DFT results

Experiment gives MnPtGa (P63/mmc) a volume of 15.08 Å³/atom (diffraction). MnPtGa (P63/mmc) was studied in LDA, where its atomic volume equals 13.8 Å3/atom.

Bi2ScAlO6 (P4/mmm) (at 10 GPa) was studied in PBEsol, where its atomic volume equals 11.2 Å3/atom.

Within LDA, Al1 As4 B3 (Imm2) is found to have an atomic volume of 19.0 Å3/atom.

Within rev-vdW-DF2, F6 Sn2 Zn1 (Immm) is found to have an atomic volume of 15.0 Å3/atom.

ordered Mg₀.₇₅Zn₀.₂₅O (P4̄3m) (-0.5% (001) biaxial strain) was studied in PBE+D3(BJ), where its atomic volume equals 12.2 Å3/atom.

Within PBEsol, Cd3S2Se (I-4m2) is found to have an atomic volume of 25.7 Å3/atom.

Measurements on unstrained In1 P1 (F-43m) find a volume of 25.41 Å³/atom (diffraction). In1 P1 (+2% (001) biaxial strain) was studied in PBE+D4, where its atomic volume equals 26.0 Å3/atom.

Within PW91, Cr2SeTe (P-3m1) is found to have an atomic volume of 21.7 Å3/atom.

Within PET-OMAD-S (machine-learned potential), GeTiO4 (P-3m1) (at 2 GPa) is found to have an atomic volume of 22.0 Å3/atom.

Within PBE, ordered Si₀.₅Ge₀.₅O₂ (P2₁/c) (+2.25% (001) biaxial strain) is found to have an atomic volume of 9.2 Å3/atom.

O4 Pd2 Si1 (Fd3̄m) was studied in PBEsol, where its atomic volume equals 10.9 Å3/atom.

Ag1 Br6 Cs2 Sb1 (P4/mmm) was studied in PET-OMat-S (machine-learned potential), where its atomic volume equals 37.7 Å3/atom.

C2 Mo1 (P6₂22) was studied in PBEsol, where its atomic volume equals 8.5 Å3/atom.

Within r²SCAN+rVV10, Hf1 Pt1 S2 Se2 (P2/m) is found to have an atomic volume of 22.4 Å3/atom.

Zn4S3Te (Cm) (-2% biaxial strain in the (001) plane) was studied in PBE, where its atomic volume equals 22.0 Å3/atom.

Experimentally, YTaO4 (P2/c) has a volume of 12.22 Å³/atom (diffraction). M-YTaO₄ (C2/c) was studied in SevenNet-l3i5 (machine-learned potential), where its atomic volume equals 12.6 Å3/atom.

In experiments on Ga1 N1 (P63mc) at ambient pressure, the volume is 11.52 Å³/atom (diffraction). Ga1 N1 (P6₃/mmc) (at 10 gigapascals) was studied in PET-OMat-S (machine-learned potential), where its atomic volume equals 10.9 Å3/atom.

When O3 Sn1 Sr1 (Pnma) is measured, the volume is 13.07 Å³/atom (diffraction). Within PBEsol, O3 Sn1 Sr1 (Imma) is found to have an atomic volume of 13.3 Å3/atom.

In the lab, unstrained ScRu (Pm-3m) shows a volume of 16.43 Å³/atom (diffraction). Within r2SCAN, B2 ScRu (+3% (111) biaxial strain) is found to have an atomic volume of 16.8 Å3/atom.

Au1 Ce4 Cu2 Pd1 (Pmmm) (at 2 gigapascals) was studied in PBE, where its atomic volume equals 20.9 Å3/atom.

Within PET-MAD-S 1.6 (machine-learned potential), ordered W₀.₇₅Mo₀.₂₅O₃ (P4mm) (-0.75% (001) biaxial strain) is found to have an atomic volume of 13.9 Å3/atom.

Within r2SCAN, C5 Mo1 Ta4 (R3̄m) is found to have an atomic volume of 11.0 Å3/atom.

Mo3 S8 Ta1 (Imm2) (-2.25% (010) biaxial strain) was studied in GFN1-xTB (tight binding) (remark: doubtful: it relaxed to a cell whose proportions differ from the given one's by over 8%), where its atomic volume equals 16.7 Å3/atom.

When unstrained Ga2O3 (C2/m) is measured, the volume is 10.44 Å³/atom (273 K, diffraction). corundum-type Ga₂O₃ (+2.4% (0001) biaxial strain) was studied in GFN1-xTB (tight binding), where its atomic volume equals 10.7 Å3/atom.